When AgMo$_{6}$Te$_{6}$ (space group C2/m, No. 12) is calculated with r2SCAN+rVV10, the V/N is 25.1 Å³ per atom. Experimentally, it has a volume of 24.63 Å³/atom (diffraction).